DFT results

HSE06@PBE gives a slab cut parallel to the (10-10) plane of ZnS (zinc sulfide) (thickness ~10 Å, O replacing the outermost S atoms) an IP of 6.55 eV.
rSCAN predicts that a 2D sheet of 2H-tungsten ditelluride (No. 194) (3 layers thick) has a conduction band minimum below the vacuum level of 3.79 eV.
PBEsol predicts that the (010) surface of TiGeO4 (Cmmm) (12.9 Å film) has an IP of 7.80 eV.
PBEsol predicts that a neutral missing silicon atom (site 4 of 10) in Ge2Si5 (No. 1) (supercell of 28 atoms) has an average displacement of first-nearest-neighbor atoms away from the defect site of -0.306 Å and a maximum host-atom displacement of 0.429 Å.
r²SCAN+D4 gives a sheet of γ-InSe (R3m) (3 layers) a conduction band minimum below the vacuum level of 4.56 eV. As measured, InSe (layered, R3m) has an electron affinity of 4.45 eV (few layers).
PBE+D3 predicts that ordered InAl0.25Ga0.75O3 (No. 146) has a mh* (harmonic average over directions) of 2.965 m_0.
LDA predicts that a 2D sheet of MoNbSe4 (No. 8) (1L) (remark: doubtful: it includes the strain energy of another functional's geometry) has an E_f of -0.72 eV per atom.
MS2 gives silicon-site gallium (site 1 of 2) in α-silicon nitride (1 in every 12 substituted) (remark: doubtful: the moment doesn't fit the electron count, so bands are partly filled on this k-mesh) a net μ_spin per cell of 0.500 μ_B and a maximum site-projected spin moment of 0.179 μ_B.
TPSS predicts that Br4CsI2NaPd (No. 119) has a theoretical band gap of 0.54 eV.
PBEsol gives a (11-20) slab of ordered InAs0.5Sb0.5 (No. 160) (6.7 Å thick layer) an average nearest-neighbour interatomic distance of 2.702 Å, a slab thickness d between the centres of the outermost atoms of 5.226 Å and a shortest interatomic distance d_min of 2.615 Å.
optB86b-vdW gives a (11-20) slab of CaCuP (No. 194) (8.0 Å thick layer) an IP of 3.81 eV.
PBEsol gives tin-site bismuth in rock salt tin monophosphide (1 in every 16 substituted) a mean density of states in a window of roughly ±0.4 eV centred on EF of 0.328 states/eV per atom.
PBE predicts that GeSiO4 (P21212) has a length of lattice vector a of 4.245 Å, a unit-cell edge length b of 4.697 Å, a c-axis lattice parameter of 5.264 Å, a mass density of 5.212 g/cm³, an average nearest-neighbour interatomic distance of 1.828 Å and a shortest interatomic distance d_min of 1.802 Å.
PBE predicts that AlBi2O6Sc (No. 146) has an elastic constant C13 of 51.45 GPa, an elastic constant C33 of 155.3 GPa and an elastic constant C44 of 59.29 GPa.
LDA gives a (1 1 0) slab of Heusler Fe2SnTi (No. 225) (4.2 Å thick layer) a work function of 4.31 eV.
MACE-MPA-0+D3(BJ) (machine-learned potential) predicts that Na2BiSbO6 (R3) has an E_f of -1.64 eV per atom.
PET-OMat-S (machine-learned potential) gives a neutral missing cesium atom in CsCaCl3 (cesium calcium chloride) (No. 65) (30-atom supercell, -1.5% in-plane biaxial strain, (110)-oriented in the ordered crystal's frame, pure-element reservoirs) a formation energy of 4.57 eV.
PBE predicts that a (11-20) slab of hexagonal CoGeMn (No. 194) (4.1 Å thick layer) has a mean density of states in a window of roughly ±0.2 eV centred on EF of 0.823 states/eV per atom, a spin polarisation of the electronic states near the Fermi level of -17.28 % and a maximum site-projected spin moment of 2.971 μ_B.
PBEsol+D3(BJ) predicts that a 2D sheet of BiSbTe3 has an IP of 5.11 eV.
r2SCAN gives STe2Zr3 (No. 155) an E_f of -1.21 eV per atom.
PBE+D3(BJ) gives the (11-20) surface of Cd2SSe (P3m1) (6.4 Å film) (remark: doubtful: it includes the strain energy of another functional's geometry) a γ_surf of 0.46 J/m^2.
PBEsol gives a (1 0 0) slab of Co2FeNi2 (No. 12) (7.1 Å thick layer) a work function of 4.73 eV.
PBE+D3(BJ) gives tantalum-site niobium in MoSe4Ta (No. 187) (1 in every 4 substituted) a mean density of states in a window of roughly ±0.4 eV centred on EF of 0.372 states/eV per atom.
LDA gives a neutral sulfur-on-selenium antisite in a sheet of ordered GaSe0.5S0.5 (supercell size: 36 atoms, reference: pure elements) (remark: doubtful: it includes the strain energy of another functional's geometry) a formation energy of -0.42 eV.
r2SCAN predicts that the (100) surface of TiW3 (C2/m) (13.4 Å film) has a work function of 4.79 eV.
PBEsol predicts that a neutral missing calcium atom in CaMnSi (No. 129) (supercell of 24 atoms) has a mean density of states in a window of roughly ±0.4 eV centred on EF of 0.779 states/eV per atom, a spin polarisation of the electronic states near the Fermi level of -21.35 %, a net μ_spin per cell of 14.79 μ_B and a maximum site-projected spin moment of 2.013 μ_B.
PET-OMat-S (machine-learned potential) predicts that palladium-site iron (next to 4 Au and 8 Pd) in AuMgPd6 (No. 123) (1 in every 24 substituted) has a substitution energy of 0.14 eV.
r2SCAN predicts that double perovskite AgCl6K2Sb has a direction-averaged optical dielectric constant of 3.993, a mean long-wavelength refractive index of 1.998 and a signed birefringence (nε − nω) of 0.000.
PBEsol+D3 predicts that AlAs3Ga5P3 (No. 8) has a CBM effective mass of 0.11 m_0.
r²SCAN+D3(BJ) gives a neutral Se vacancy (site 2 of 4) in HfZrSn4S8Se4 (P1) (36-atom cell) an average displacement of first-nearest-neighbor atoms away from the defect site of 0.064 Å and a maximum host-atom displacement of 0.132 Å.
PBE0@PBE gives AgAlSSe (No. 9) a theoretical direct band gap of 3.241 eV.
r2SCAN predicts that tungsten-site hafnium in CoPW (No. 62) (1 in every 8 substituted) has a mean density of states in a window of roughly ±0.4 eV centred on EF of 0.579 states/eV per atom.